Computed values

r2SCAN run on CaMg3In2 (C2/m) finished: unscreened plasma energy of free electrons = 3.85 eV, least unscreened plasma energy over polarisations = 3.53 eV, lowest plasmon = 11.11 eV, plasmonic quality −ε1/ε2 at 633 nm = 0.48, sunlight absorbed by an opaque piece = 31 %, daylight through a 10 nm film = 16 %
r2SCAN run on Zn₁₁Pr (#141) finished: nearest neighbours (Zn–Zn) = 2.57 Å, nearest neighbours (Pr–Zn) = 3.25 Å
r2SCAN run on Hg2WO4 (C2/c) finished: electron mass (at 25° from the normal to the ab plane) = 0.25 m_e, electron mass (along b) = 1.4 m_e, electron mass (at 3° from [10−1]) = 3.6 m_e
r2SCAN run on CoMnZrHf (#216) finished: mean Bader basin volume (Hf) = 14.5 Å³, mean Bader basin volume (Zr) = 14.0 Å³, mean Bader basin volume (Mn) = 17.5 Å³, mean Bader basin volume (Co) = 17.4 Å³
r2SCAN run on Rh₄Sr₂GeAs₃ (#115) finished: width of hyperbolic range = 0.00 eV, mean interband ε2 from 800 to 2500 nm = 39
r²SCAN+rVV10 run on IrLa₄PTe₂ (#10) finished: interband ε2 (0.5 eV) = 22, interband ε2 (0.75 eV) = 7.1, interband ε2 (1 eV) = 3.1, interband ε2 (1.25 eV) = 2.8, interband ε2 (1.5 eV) = 2.1, interband ε2 (2 eV) = 4.0
r²SCAN+U run on Sn₂PuInBr₈ (#2) finished: mean Bader charge (In) = 0.77 e, mean Bader charge (Pu) = 1.95 e, mean Bader charge (Sn) = 1.21 e, mean Bader charge (Br) = -0.64 e
r2SCAN run on PtNiZr₄ (#97) finished: calculated band gap = 0.00 eV
r²SCAN with spin–orbit coupling run on Ca11InP9 (Iba2) finished: valence spin splitting = 0.00 meV, conduction spin splitting = 4 meV
r2SCAN run on ZnAg₄Pd₅ (#123) finished: resistivity times mean free path along worst axis = 13.3 ×10⁻¹⁶ Ω m²
r2SCAN run on Au₄Cu₅Rh (#123) finished: field gradient Vzz (Rh) = -3.45 ×10²¹ V/m², field gradient's asymmetry (Rh) = 0.00
r2SCAN run on GaMg₂ (#190) finished: volume = 19.7 Å³/atom [measured: volume 20.15 Å³/atom (diffraction)]
r2SCAN run on NiCaSi₃ (#107) finished: states at the Fermi level = 0.27 per eV per atom
r2SCAN run on MoBaTeO₅F₂ (#14) finished: formation energy = -2.43 eV/atom
r2SCAN run on TaMgCa₂O₆ (#14) finished: mean Bader basin volume (Ca) = 11.6 Å³, mean Bader basin volume (Mg) = 4.5 Å³, mean Bader basin volume (Ta) = 8.8 Å³, mean Bader basin volume (O) = 13.9 Å³
r2SCAN run on Hg (P6/mmm) finished: interband ε2 (3 eV) = 19, interband ε2 (5 eV) = 2.3